First-principles data

HSE06 run on titanium orthosilicate [No. 216] finished: calculated Eg^dir = 5.756 eV
PBEsol run on 4H-SiC [P63mc], +2.4% uniaxial strain along [1-100], other dimensions held (remark: doubtful: the result may have an error that comes from the set-up or the analysis) finished: CBM effective mass = 0.34 m0 [measured: unstrained SiC (4H, P63mc): electron mass = 0.36 m_e (300 K)]
r²SCAN+rVV10+SOC run on zirconium carbide [No. 194], at p = 10 GPa finished: volume per atom = 12.5 Å³/atom [measured: ZrC (Fm-3m) at ambient pressure: volume = 12.98 Å³/atom (298 K, diffraction)]
PBEsol run on Cd4TeSe3 [P-43m] finished: volume per atom = 29.7 Å³/atom
PBE run on AgCu2Ti2 [R3m] finished: calculated band gap Eg = 0.00 eV
PBEsol run on ordered Hf₀.₅Ti₀.₅C [No. 65] finished: N(E) within ~0.2 eV of EF = 0.252 states/eV per atom, mean magnitude of the group velocity on the Fermi surface = 5.885 10⁵ m/s
PET-OMAD-S (machine-learned potential) run on YScAlN3 [Imm2], +1.2% uniaxial strain along [001] finished: volume per atom = 11.5 Å³/atom
PBE run on K5RbS6 [Amm2], -3% biaxial strain in the (100) plane finished: volume per atom = 31.2 Å³/atom
PBE run on lutetium niobate [No. 115], at p = 5 GPa finished: volume per atom = 11.1 Å³/atom
PBE run on LaRh2As2 [P4/nmm] finished: volume per atom = 18.9 Å³/atom
PBE run on ordered Sn₁.₅Ge₁.₅Pb₂ [No. 44] finished: N(E) within ~0.2 eV of EF = 0.205 states/eV per atom, G_VRH = 15.89 GPa, E_Hill = 41.13 GPa, Poisson's ratio (Voigt–Reuss–Hill average) = 0.294, polycrystalline longitudinal elastic wave velocity vl = 2.873 km s⁻¹, aggregate shear-wave velocity VS = 1.552 km s⁻¹
PBEsol run on ordered Cd₀.₄Zn₀.₆S [No. 160], (0001) in-plane biaxial strain of +2.4% finished: CBM effective mass = 0.14 m0
PBEsol run on ordered Zn₀.₅Cd₀.₅S [No. 123] finished: D_calc = 5.585 g/cm3, mean nearest-neighbour distance = 2.620 Å, lattice parameter a = 3.705 Å, c lattice constant = 5.240 Å, avg. NN distance at the Zn site (6 neighbors) = 2.620 Å
LDA run on VSnS₄ [No. 164], +1% strain applied along the [11̄00] axis finished: magnetic moment per atom = 0.17 μB per atom
LDA run on SbAlNP [No. 156], at the lattice parameters of GaAlNP finished: N(E) within ~0.2 eV of EF = 0.197 states/eV per atom
LDA run on double perovskite cesium sodium yttrium chloride finished: volume per atom = 28.2 Å³/atom [measured: volume = 30.97 Å³/atom (diffraction)]
PBE run on Zr2SiC3 [Cm] finished: N(E) within ~0.2 eV of EF = 0.411 states/eV per atom
PBE run on HfVTe4, sheet finished: magnetic moment per atom = 0.24 μB per atom
PBE run on KLiO [P63/mmc] finished: calculated band gap Eg = 2.54 eV
rVV10 run on TiSeTe, ultrathin sheet (remark: doubtful) finished: work function φ = 5.05 eV
SevenNet-l3i5 (machine-learned potential) run on Mg₇S₃Se₂Te₂ [No. 44] finished: G_VRH = 17.40 GPa, E_Hill = 45.96 GPa
PET-MAD-S 1.6 (machine-learned potential) run on LuOs₃B₂ [No. 191], (101̄0)-plane biaxial strain: +1.6%, cell clamped out of plane finished: total energy per atom referenced to zero strain = 10.49 meV/atom, mean in-plane stress σ∥ (positive = tensile) = 7.682 GPa
GLLB-SC run on silica [No. 70] finished: CBM effective mass = 0.56 m0 [measured: SiO2 (amorphous): electron mass = 0.5 m_e (film, tunnelling effective mass, thermally grown thin oxide, Fowler-Nordheim tunnelling)]
PET-OMat-S (machine-learned potential) run on chalcopyrite silver indium sulfide [No. 122] finished: volume per atom = 25.2 Å³/atom [measured: volume = 24.16 Å³/atom (diffraction)]